First-principles data

| Crystal | Symmetry | Functional | χ (semilocal DFT) [eV] | Ionisation energy I at the semilocal level [eV] | experiment |
|---|---|---|---|---|---|
| wurtzite CdS(10-10) slab | - | r2SCAN+rVV10 | 4.68 | 6.33 | CdS (P63mc): electron affinity 4.8 eV (single crystal, photoemission), ionisation energy 7.21 eV |
| tetragonal AlHg2CuSe4(102) slab | I-4 | r2SCAN+rVV10 | 5.16 | 5.30 | - |